With r2SCAN+U+rVV10, we obtain for FeBr2·4H2O (space group P21/c, no. 14) a calculated band gap of 3.59 eV.
With HSE06, we obtain for C16H13BrN2O2 (space group P-1, no. 2) a calculated band gap of 4.84 eV.
With r²SCAN, we obtain for Sr2Ag4Sn3Sb (space group P-4m2, no. 115) a calculated band gap of 0.00 eV.
Calculations on Sr2SI2 (space group R-3m, no. 166) with r2SCAN+rVV10 yield a calculated band gap of 3.32 eV.
Calculations on C13H10CdCl2N6 (space group P-1, no. 2) with HSE06 yield a calculated band gap of 3.76 eV.
Calculations on Zn3ScAlO6 (space group R3m) with HSE06 yield a calculated band gap of 3.90 eV.
Calculations on Rb3PdO2 (space group Pnnm, no. 58) with HSE06 yield a calculated band gap of 1.81 eV.
With r2SCAN+rVV10, we obtain for ScPSe2S2 (space group P-1, no. 2) a calculated band gap of 1.60 eV.
Calculations on K3Ag2VCl9 (space group P-3m1, no. 164) with HSE06 yield a calculated band gap of 0.00 eV.
Calculations on ZnNiPuO6 (space group C2/c, no. 15) with HSE06 yield a calculated band gap of 2.19 eV.
Calculations on NaGeNbO5 (space group C2/c, no. 15) with HSE06 yield a calculated band gap of 4.47 eV.
With HSE06, we obtain for TlCd2InCl8 (space group C2/m, no. 12) a calculated band gap of 3.59 eV.
With r2SCAN+rVV10, we obtain for C13H15NO3 (space group P-1, no. 2) a calculated band gap of 3.43 eV.
Calculations on Ca8In2Sn (space group C2/m) with r²SCAN yield a calculated band gap of 0.00 eV.
In the lab, Bi2Zr2O7 (defect fluorite, Fm-3m) shows a band gap of 2.27 eV (powder, UV-Vis-NIR diffuse reflectance). Calculations on bismuth zirconate (space group P21, no. 4) with HSE06 yield a calculated band gap of 4.36 eV.
With HSE06, we obtain for Hf3Pt4Bi2Sb2 (space group I-42m, no. 121) a calculated band gap of 0.69 eV.
Calculations on KCuUS4 (space group P-1, no. 2) with HSE06 yield a calculated band gap of 1.46 eV.
With r²SCAN, we obtain for Ca5Pd2Bi (space group I4/mcm) a calculated band gap of 0.00 eV.
With HSE06, we obtain for C10H10F4N3NbO (space group Cc) a calculated band gap of 3.57 eV.
Calculations on C4S6 (space group P21/c, no. 14) with HSE06 yield a calculated band gap of 2.33 eV.
Calculations on C4H12BrP (space group P63mc, no. 186) with HSE06 yield a calculated band gap of 5.70 eV.
With r2SCAN+U+rVV10, we obtain for KPbMn2Br8 (space group P-3, no. 147) a calculated band gap of 0.00 eV.
Calculations on MgV8(PO4)12 (space group P1, no. 1) with HSE06 yield a calculated band gap of 2.10 eV.
Calculations on Fr2KAm2Si4O14 (space group Cmmm, no. 65) with r²SCAN yield a calculated band gap of 0.00 eV.
With HSE06, we obtain for La6Ge2RuS14 (space group P3, no. 143) a calculated band gap of 2.21 eV.
With HSE06, we obtain for KGaCr2O8 (space group P-3, no. 147) a calculated band gap of 3.89 eV.
With HSE06, we obtain for Ca2GaTaO6 (space group C2/m) a calculated band gap of 5.71 eV.
Calculations on Ba6Au3IBr2 (space group C2/m, no. 12) with HSE06 yield a calculated band gap of 0.00 eV.
With HSE06, we obtain for MnPdO6 (space group P1) a calculated band gap of 1.95 eV.
Calculations on Cs4MnSbCl12 (space group P4/mmm, no. 123) with HSE06 yield a calculated band gap of 0.91 eV.
With r2SCAN+rVV10, we obtain for Co(C10H8N2)(C2O4) (space group C2, no. 5) a calculated band gap of 1.45 eV.
With HSE06, we obtain for strontium tetrafluoroborate (space group P-3m1, no. 164) a calculated band gap of 10.21 eV.